With PBE, we obtain for Cd8SSe4Te3 (space group P3m1) a cell length a of 4.473 Å, a lattice parameter c of 29.25 Å, a ρ of 5.342 g/cc, a mean nearest-neighbor separation of 2.707 Å, a minimum first-shell coordination distance d_min of Cd of 2.569 Å and a longest Cd bond length in the first coordination shell of 2.868 Å.

Calculations on the barium calcium arsenide Ba₂CaAs₂ (space group Cmc2₁, orthorhombic) (ε_biax = +2.4% in the (001) plane) with PBEsol yield a cell length a of 4.824 Å, a unit-cell edge length b of 18.25 Å, a lattice parameter c of 8.028 Å, a ρ of 4.366 g/cc, a mean nearest-neighbor separation of 3.048 Å and a minimum first-shell coordination distance d_min of Ca of 2.895 Å.

With PBE+D3(BJ), we obtain for Bi₅AsSe₃Te₃ (space group P3m1, trigonal) (ε_biax = +1% in the (0001) plane) a cell length a of 4.285 Å, a lattice parameter c of 22.61 Å, a ρ of 8.035 g/cc, a mean nearest-neighbor separation of 2.972 Å, a minimum first-shell coordination distance d_min of Se of 2.771 Å and a longest Se bond length in the first coordination shell of 3.100 Å.

Calculations on the sodium nickel zinc fluoride Na₄Ni₃ZnF₁₂ (space group Im-3m, cubic) with PBE+U yield a cell length a of 8.003 Å.

Calculations on Ti₂V₂Si₃Ge (space group Pmm2, orthorhombic) (uniaxial strain ε = +1.5% along [001]) with PBEsol yield a cell length a of 3.433 Å, a unit-cell edge length b of 4.262 Å, a lattice parameter c of 7.522 Å, a ρ of 5.348 g/cc, a mean nearest-neighbor separation of 2.509 Å and a minimum first-shell coordination distance d_min of Ti of 2.550 Å.

Calculations on the barium praseodymium manganese oxide BaPr₂Mn₂O₇ (space group Cmcm, orthorhombic) with PBE+U yield a cell length a of 20.71 Å, a unit-cell edge length b of 5.662 Å and a lattice parameter c of 5.594 Å.

Calculations on InAlO3 (space group C2/m) with PBE yield a cell length a of 11.31 Å, a unit-cell edge length b of 3.092 Å, a lattice parameter c of 6.662 Å, a ρ of 5.592 g/cc, a mean nearest-neighbor separation of 1.945 Å and an interaxial angle β in the conventional cell of 104.7 degrees.

With PBE, we obtain for PtPdNi2Si4 (space group Pm) (-1% biaxial strain in the (100) plane) a cell length a of 5.456 Å, a unit-cell edge length b of 3.414 Å, a lattice parameter c of 5.817 Å, a ρ of 8.141 g/cc, a mean nearest-neighbor separation of 2.333 Å and a minimum first-shell coordination distance d_min of Pt of 2.409 Å.

With PBEsol, we obtain for Tl₂BiSbSe₄ (space group C2/m, monoclinic) (ε_biax = +2% in the (010) plane) a cell length a of 15.24 Å, a unit-cell edge length b of 4.141 Å, a lattice parameter c of 7.416 Å, a ρ of 7.588 g/cc, a mean nearest-neighbor separation of 2.983 Å and a minimum first-shell coordination distance d_min of Se of 2.892 Å.

Calculations on Sc₄InAl₂GaN₈ (space group P2/m, monoclinic) with PBEsol yield a cell length a of 5.380 Å, a unit-cell edge length b of 3.085 Å, a lattice parameter c of 10.26 Å, a ρ of 5.246 g/cc, a mean nearest-neighbor separation of 2.144 Å and an interaxial angle β in the conventional cell of 99.73 degrees.

With PBE, we obtain for Sm2Fe15Ga2 (space group R-3m) a cell length a of 8.444 Å and a lattice parameter c of 12.53 Å.

Calculations on the tantalum tungsten carbide Ta₃W₂C₅ (space group R-3m, rhombohedral) (under 2 GPa) with r2SCAN yield a cell length a of 3.125 Å, a lattice parameter c of 38.30 Å, a ρ of 14.93 g/cc, a mean nearest-neighbor separation of 2.198 Å, a minimum first-shell coordination distance d_min of Ta of 2.216 Å and a longest Ta bond length in the first coordination shell of 2.227 Å.

With PBEsol, we obtain for intermetallic CaMg₂Bi₂ (space group P-3m1, trigonal) (uniaxial strain ε = -0.5% along [1-100]) a cell length a of 4.719 Å, a lattice parameter c of 7.601 Å, a ρ of 5.721 g/cc, a mean nearest-neighbor separation of 2.981 Å, a minimum first-shell coordination distance d_min of Mg of 2.909 Å and a longest Mg bond length in the first coordination shell of 2.974 Å. When unstrained CaMg2Bi2 (Al2CaSi2 type, P-3m1) is measured, the density is 5.8 g/cm³ (direct density measurement). When unstrained CaMg2Bi2 (P-3m1) is measured, a = 4.724, c = 7.651 Å (173 K, diffraction).

With PBEsol, we obtain for GaAl3AsSb3 (space group Cm) (+2% biaxial strain in the (100) plane) a cell length a of 14.01 Å, a unit-cell edge length b of 4.358 Å, a lattice parameter c of 7.539 Å, a ρ of 4.334 g/cc, a mean nearest-neighbor separation of 2.587 Å and a minimum first-shell coordination distance d_min of Al of 2.477 Å.

Calculations on AgBiO2 (space group P4mm) (at 1.5 GPa) with PBEsol yield a cell length a of 4.033 Å, a lattice parameter c of 3.577 Å, a ρ of 9.959 g/cc and a mean nearest-neighbor separation of 2.272 Å.

Calculations on the iridium platinum silicide IrPt₃Si₄ (space group Pm, monoclinic) (ε_biax = -0.75% in the (001) plane) with PBE yield a cell length a of 5.500 Å, a unit-cell edge length b of 3.591 Å, a lattice parameter c of 6.061 Å, a ρ of 12.35 g/cc, a mean nearest-neighbor separation of 2.422 Å and a minimum first-shell coordination distance d_min of Ir of 2.414 Å.

With PBEsol, we obtain for ScInAl4N6 (space group Cm) (-1.5% biaxial strain in the (010) plane) a cell length a of 5.547 Å, a unit-cell edge length b of 9.922 Å, a lattice parameter c of 5.035 Å, a ρ of 4.215 g/cc, a mean nearest-neighbor separation of 1.922 Å and a minimum first-shell coordination distance d_min of N of 1.874 Å.

With PBEsol, we obtain for mu-Ta₇Fe₆ (ε_biax = -0.8% in the (0001) plane) a cell length a of 4.852 Å, a lattice parameter c of 26.81 Å, a ρ of 14.60 g/cc, a mean nearest-neighbor separation of 2.540 Å, a minimum first-shell coordination distance d_min of Ta of 2.530 Å and a longest Ta bond length in the first coordination shell of 3.100 Å.

Calculations on the indium gallium aluminum oxide InGaAl₂O₆ (space group Cm, monoclinic) (ε_biax = +1.5% in the (010) plane) with PBEsol yield a cell length a of 12.53 Å, a unit-cell edge length b of 3.048 Å, a lattice parameter c of 5.945 Å, a ρ of 5.021 g/cc, a mean nearest-neighbor separation of 1.862 Å and a minimum first-shell coordination distance d_min of Ga of 1.827 Å.

Calculations on the tungsten molybdenum silicide W₃MoSi₈ (space group C2/m, monoclinic) with PBEsol yield a cell length a of 12.39 Å, a unit-cell edge length b of 3.200 Å, a lattice parameter c of 8.449 Å, a ρ of 9.034 g/cc, a mean nearest-neighbor separation of 2.591 Å and an interaxial angle β in the conventional cell of 106.8 degrees.

With PBEsol, we obtain for brunogeierite (GeFe₂O₄) (ε_biax = +0.75% in the (111) plane) a cell length a of 8.361 Å, a ρ of 5.646 g/cc, a mean nearest-neighbor separation of 1.878 Å, a minimum first-shell coordination distance d_min of O of 1.790 Å and a longest O bond length in the first coordination shell of 1.791 Å. As measured, unstrained GeFe2O4 (spinel, Fd-3m) has a density of 5.55 g/cm³. As measured, unstrained GeFe2O4 (spinel, Fd-3m) has a = 8.411 Å.

With PBEsol, we obtain for the cadmium zinc oxide CdZnO₂ (space group Cm, monoclinic) (under 12 GPa) a cell length a of 11.98 Å, a unit-cell edge length b of 3.278 Å, a lattice parameter c of 5.877 Å, a ρ of 6.904 g/cc, a mean nearest-neighbor separation of 1.964 Å and an average of the 4 shortest interatomic distances from the Cd site of 2.126 Å.

Calculations on the titanium tin sulfide TiSn₃S₈ (space group R-3m, rhombohedral) (uniaxial strain ε = +1% along [1-100]) with r2SCAN yield a cell length a of 7.421 Å, a lattice parameter c of 17.46 Å, a ρ of 3.977 g/cc, a mean nearest-neighbor separation of 2.511 Å, a minimum first-shell coordination distance d_min of Sn of 2.567 Å and a longest Sn bond length in the first coordination shell of 2.582 Å.

With r2SCAN, we obtain for Ba (space group Im-3m) a cell length a of 5.061 Å, a ρ of 3.518 g/cc and a mean nearest-neighbor separation of 4.383 Å. In the lab, it shows a = 5.02 Å (bcc, 298 K) and a density of 3.58 g/cm³ (bcc).

With PBEsol, we obtain for intermetallic ZrTi₅ (space group P-6m2, hexagonal) (under 20 GPa) a cell length a of 2.803 Å, a lattice parameter c of 13.54 Å, a ρ of 5.957 g/cc, a mean nearest-neighbor separation of 2.718 Å, a minimum first-shell coordination distance d_min of Zr of 2.803 Å and a longest Zr bond length in the first coordination shell of 2.919 Å.

Calculations on cubic bismuth dioxide with r2SCAN yield a cell length a of 5.458 Å, a ρ of 9.843 g/cc, a mean nearest-neighbor separation of 2.364 Å and a shortest Bi nearest-neighbor distance of 2.364 Å.

With PBE, we obtain for the manganese palladium antimonide MnPd₂Sb (space group P4/mmm, tetragonal) (spin-unpolarized) a cell length a of 3.876 Å, a lattice parameter c of 4.140 Å, a ρ of 10.40 g/cc and a mean nearest-neighbor separation of 2.741 Å.

Calculations on Al₂AsSb (space group P-4m2, tetragonal) (ε_biax = +1% in the (001) plane) with PBE yield a cell length a of 4.274 Å, a lattice parameter c of 5.923 Å, a ρ of 3.846 g/cc, a mean nearest-neighbor separation of 2.570 Å, a minimum first-shell coordination distance d_min of As of 2.538 Å and a longest As bond length in the first coordination shell of 2.538 Å.

With PBE+D3(BJ), we obtain for the vanadium tungsten molybdenum sulfide V₂WMoS₈ (space group P-6m2, hexagonal) (uniaxial strain ε = +2% along [1-100]) a cell length a of 3.190 Å, a lattice parameter c of 23.61 Å, a ρ of 5.157 g/cc, a mean nearest-neighbor separation of 2.372 Å, a minimum first-shell coordination distance d_min of S of 2.343 Å and a longest S bond length in the first coordination shell of 2.420 Å.

Calculations on GeSi₃C₃Sn (space group P3m1, trigonal) (under 6 GPa) with rev-vdW-DF2 yield a cell length a of 3.054 Å, a lattice parameter c of 13.26 Å, a ρ of 4.832 g/cc, a mean nearest-neighbor separation of 1.986 Å, a minimum first-shell coordination distance d_min of Ge of 2.459 Å and a longest Ge bond length in the first coordination shell of 2.459 Å.

With PBE+U, we obtain for BaNi₂P₂O₈ (space group R-3, rhombohedral) a cell length a of 4.849 Å and a lattice parameter c of 23.64 Å. Experimentally, it has a = 4.811, c = 23.302 Å (173 K, diffraction).

With r2SCAN, we obtain for beta-lithium sulfate (space group P2₁/c, monoclinic) (uniaxial strain ε = -2.25% along [010]) a cell length a of 8.516 Å, a unit-cell edge length b of 4.834 Å, a ρ of 2.252 g/cc, a mean nearest-neighbor separation of 1.604 Å, a minimum first-shell coordination distance d_min of S of 1.477 Å and a longest S bond length in the first coordination shell of 1.483 Å. When Li2SO4 (P21/c) is measured, a = 8.474 Å (diffraction, on the paper's own axes). When unstrained Li2SO4 (P21/c) is measured, the density is 2.22 g/cm³ (298 K).